According to DFT-r2SCAN, PdRaI6 (R-3m) has a mass density of 5.658 g/cm³, a mean nearest-neighbor separation of 2.845 angstrom, a unit cell dimension a of 11.23 angstrom, a lattice parameter c of 8.821 angstrom and an average first-shell bond length around the I site of 2.733 angstrom. At the DFT-r2SCAN level, MnNiCu2 (I4/mmm) shows a mass density of 8.468 g/cm³, a mean nearest-neighbor separation of 2.505 angstrom, a unit cell dimension a of 3.543 angstrom, a lattice parameter c of 7.523 angstrom and an avg. NN distance at the Ni site (12 neighbors) of 2.557 angstrom. According to DFT-r2SCAN, Al4CuNbTi2 (Pmmm) has a mass density of 4.851 g/cm³, a mean nearest-neighbor separation of 2.724 angstrom, a unit cell dimension a of 3.787 angstrom, a lattice parameter b of 4.035 angstrom, a lattice parameter c of 8.065 angstrom and an avg. NN distance at the Cu site (12 neighbors) of 2.758 angstrom. According to r²SCAN+rVV10, GeTeH2 (Cm) has a mass density of 3.421 g/cm³, a mean nearest-neighbor separation of 1.739 angstrom, a unit cell dimension a of 6.753 angstrom, a lattice parameter b of 3.898 angstrom, a β (conventional cell) of 107.9 degrees and an avg. NN distance at the Te site (3 neighbors) of 2.732 angstrom. At the DFT-r2SCAN level, TlK4F5 (I4) shows a mass density of 3.903 g/cm³, a unit cell dimension a of 8.495 angstrom and an avg. NN distance at the K site (6 neighbors) of 2.675 angstrom. According to DFT-r2SCAN, kesterite SnZnAgCuSe4 has a mass density of 5.650 g/cm³, a mean nearest-neighbor separation of 2.465 angstrom, a unit cell dimension a of 5.788 angstrom, a lattice parameter c of 11.78 angstrom and an avg. NN distance at the Zn site (4 neighbors) of 2.483 angstrom. According to DFT-r2SCAN, GaBP2 (Cm) has a mass density of 3.779 g/cm³, a mean nearest-neighbor separation of 2.087 angstrom, a unit cell dimension a of 12.99 angstrom, a lattice parameter b of 3.488 angstrom, a lattice parameter c of 6.177 angstrom and a β (conventional cell) of 116.5 degrees. At the DFT-r2SCAN level, InPd5 (R32) shows a mass density of 11.46 g/cm³, a mean nearest-neighbor separation of 2.783 angstrom, a unit cell dimension a of 4.838 angstrom, a lattice parameter c of 13.88 angstrom and an avg. NN distance at the Pd site (12 neighbors) of 2.806 angstrom. At the DFT-r2SCAN level, AlZn2NaTe4 (I-42m) shows a mass density of 4.590 g/cm³, a mean nearest-neighbor separation of 2.680 angstrom, a unit cell dimension a of 6.433 angstrom, a lattice parameter c of 12.08 angstrom and an avg. NN distance at the Na site (4 neighbors) of 2.942 angstrom. According to DFT-r2SCAN, Y2Pd2PBiO2 (P4mm) has a mass density of 7.413 g/cm³, a mean nearest-neighbor separation of 2.354 angstrom, a unit cell dimension a of 3.939 angstrom, a lattice parameter c of 9.564 angstrom and an avg. NN distance at the Y site (4 neighbors) of 2.243 angstrom. At the DFT-r2SCAN level, ZnInAlSe3Te (P1) shows a mass density of 4.938 g/cm³, a mean nearest-neighbor separation of 2.480 angstrom, a unit cell dimension a of 5.713 angstrom, a lattice parameter b of 5.729 angstrom, a lattice parameter c of 7.043 angstrom and an avg. NN distance at the In site (4 neighbors) of 2.655 angstrom. According to DFT-r2SCAN, IrRu4Ti3 (R-3m) has a mass density of 10.72 g/cm³, a mean nearest-neighbor separation of 2.557 angstrom, a unit cell dimension a of 4.293 angstrom, a lattice parameter c of 21.54 angstrom and an avg. NN distance at the Ir site (8 neighbors) of 2.715 angstrom. According to DFT-r2SCAN, Ca2SrBaI8 (Immm) has a mass density of 3.825 g/cm³, a mean nearest-neighbor separation of 3.187 angstrom, a unit cell dimension a of 9.721 angstrom, a lattice parameter b of 10.86 angstrom, a lattice parameter c of 10.86 angstrom and a mean Sr–neighbor distance (6 nearest neighbors) of 3.295 angstrom. At the DFT-r2SCAN level, LaSeS (Cm) shows a mass density of 4.895 g/cm³, a mean nearest-neighbor separation of 2.671 angstrom, a unit cell dimension a of 14.86 angstrom, a lattice parameter b of 4.294 angstrom, a lattice parameter c of 5.757 angstrom and a β (conventional cell) of 112.6 degrees. At the DFT-r2SCAN level, zinc aluminate spinel shows a mass density of 4.619 g/cm³, a mean nearest-neighbor separation of 1.917 angstrom, a unit cell dimension a of 8.079 angstrom and a mean Al–neighbor distance (6 nearest neighbors) of 1.912 angstrom. Experimentally, it has a density of 4.55 g/cm³ (gahnite, specific gravity of mineral) and a = 8.1 Å (H1_1 (spinel type), diffraction). At the DFT-PBEsol level, Zn4HgTeS4 (P1) shows a mass density of 5.470 g/cm³, a mean nearest-neighbor separation of 2.374 angstrom, a unit cell dimension a of 5.600 angstrom, a lattice parameter b of 6.803 angstrom, a lattice parameter c of 6.847 angstrom and a mean S–neighbor distance (4 nearest neighbors) of 2.378 angstrom. According to DFT-r2SCAN, Al7Nb (P2/m) has a mass density of 3.616 g/cm³, a mean nearest-neighbor separation of 2.767 angstrom, a unit cell dimension a of 4.921 angstrom, a lattice parameter b of 2.884 angstrom, a lattice parameter c of 9.224 angstrom and a β (conventional cell) of 98.74 degrees. At the r²SCAN+rVV10 level, Zr3S4Te2 (P3m1) shows a mass density of 4.762 g/cm³, a mean nearest-neighbor separation of 2.640 angstrom, a unit cell dimension a of 3.766 angstrom, a lattice parameter c of 18.65 angstrom and an avg. NN distance at the Zr site (6 neighbors) of 2.680 angstrom. At the r²SCAN+D3(BJ) level, akimotoite (magnesium metasilicate) (R-3) shows a mass density of 3.853 g/cm³, a mean nearest-neighbor separation of 1.805 angstrom, a unit cell dimension a of 4.717 angstrom, a lattice parameter c of 13.47 angstrom and a shortest Mg–X distance (X any atom) of 1.984 angstrom. Measurements on MgSiO3 (R-3) find a density of 3.807 g/cm³ (ilmenite, 298 K) and a = 4.735, c = 13.576 Å (akimotoite (ilmenite type), 298 K, after decompression from high-pressure run). According to DFT-r2SCAN, Ni2In3 (P-3m1) has a mass density of 8.714 g/cm³, a mean nearest-neighbor separation of 2.625 angstrom, a unit cell dimension a of 4.380 angstrom, a lattice parameter c of 5.297 angstrom and an avg. NN distance at the Ni site (11 neighbors) of 2.757 angstrom. Experiment gives it a = 4.39 Å (experimental value quoted from a crystallographic compilation). At the DFT-r2SCAN level, Al2Ga2Ba2Se3S5 (P1) shows a mass density of 3.769 g/cm³, a mean nearest-neighbor separation of 2.443 angstrom, a unit cell dimension a of 6.051 angstrom, a lattice parameter b of 7.934 angstrom, a lattice parameter c of 7.942 angstrom and a mean S–neighbor distance (2 nearest neighbors) of 2.281 angstrom. According to DFT-r2SCAN, chalcopyrite Ga0.5Al0.5As has a mass density of 4.486 g/cm³, a mean nearest-neighbor separation of 2.456 angstrom, a unit cell dimension a of 5.671 angstrom, a lattice parameter c of 11.35 angstrom and a shortest Ga–X distance (X any atom) of 2.458 angstrom. At the DFT-r2SCAN level, AlBr2I (P63/mmc) shows a mass density of 4.047 g/cm³, a mean nearest-neighbor separation of 2.907 angstrom, a unit cell dimension a of 3.723 angstrom, a lattice parameter c of 21.45 angstrom and an avg. NN distance at the Al site (6 neighbors) of 2.636 angstrom. At the DFT-r2SCAN level, ordered In0.5Ga0.5P (P-4m2) (m/n superlattice, m = 3, n = 3) shows a mass density of 4.467 g/cm³, a mean nearest-neighbor separation of 2.448 angstrom, a unit cell dimension a of 4.004 angstrom, a lattice parameter c of 17.14 angstrom, a mean In–neighbor distance (4 nearest neighbors) of 2.528 angstrom and a mean Ga–neighbor distance (4 nearest neighbors) of 2.394 angstrom. At the DFT-r2SCAN level, InTi3 (P4/mmm) shows a mass density of 5.914 g/cm³, a mean nearest-neighbor separation of 2.835 angstrom, a unit cell dimension a of 3.270 angstrom, a lattice parameter c of 6.786 angstrom and an average first-shell bond length around the Ti site of 2.953 angstrom. At the DFT-PBEsol level, Sc4Se5S (Fdd2) shows a mass density of 4.436 g/cm³, a mean nearest-neighbor separation of 2.614 angstrom, a unit cell dimension a of 10.51 angstrom, a lattice parameter b of 22.66 angstrom, a lattice parameter c of 7.628 angstrom and a mean S–neighbor distance (4 nearest neighbors) of 2.565 angstrom. According to DFT-HSE06, AlY2Cu3O6 (C2/m) has a mass density of 5.086 g/cm³, a mean nearest-neighbor separation of 1.916 angstrom, a unit cell dimension a of 5.716 angstrom, a lattice parameter b of 9.915 angstrom, a lattice parameter c of 5.981 angstrom and a β (conventional cell) of 108.8 degrees. According to DFT-r2SCAN, Ga4C3 (R-3m) has a mass density of 6.060 g/cm³, a mean nearest-neighbor separation of 2.008 angstrom, a unit cell dimension a of 3.371 angstrom, a lattice parameter c of 26.30 angstrom and an average first-shell bond length around the Ga site of 2.067 angstrom. At the DFT-PBEsol level, InGaPSb (P21/m) shows a mass density of 6.204 g/cm³, a mean nearest-neighbor separation of 2.569 angstrom, a unit cell dimension a of 3.717 angstrom, a lattice parameter b of 4.987 angstrom, a lattice parameter c of 9.791 angstrom and a β (conventional cell) of 95.86 degrees. According to r²SCAN+D3(BJ), LuY2F3Br6 (C2/m) has a mass density of 4.374 g/cm³, a mean nearest-neighbor separation of 2.453 angstrom, a unit cell dimension a of 5.907 angstrom, a lattice parameter b of 12.92 angstrom, a lattice parameter c of 9.191 angstrom and a β (conventional cell) of 105.7 degrees. According to DFT-HSE06, CdHgZn2TeSe3 (Cm) has a mass density of 6.091 g/cm³, a mean nearest-neighbor separation of 2.546 angstrom, a unit cell dimension a of 15.82 angstrom, a lattice parameter b of 4.263 angstrom, a lattice parameter c of 7.392 angstrom and a β (conventional cell) of 117.8 degrees. At the DFT-r2SCAN level, PbGeP2 (I-42d) shows a mass density of 5.924 g/cm³, a mean nearest-neighbor separation of 2.482 angstrom, a unit cell dimension a of 6.774 angstrom, a lattice parameter c of 8.352 angstrom and a mean Pb–neighbor distance (4 nearest neighbors) of 2.955 angstrom.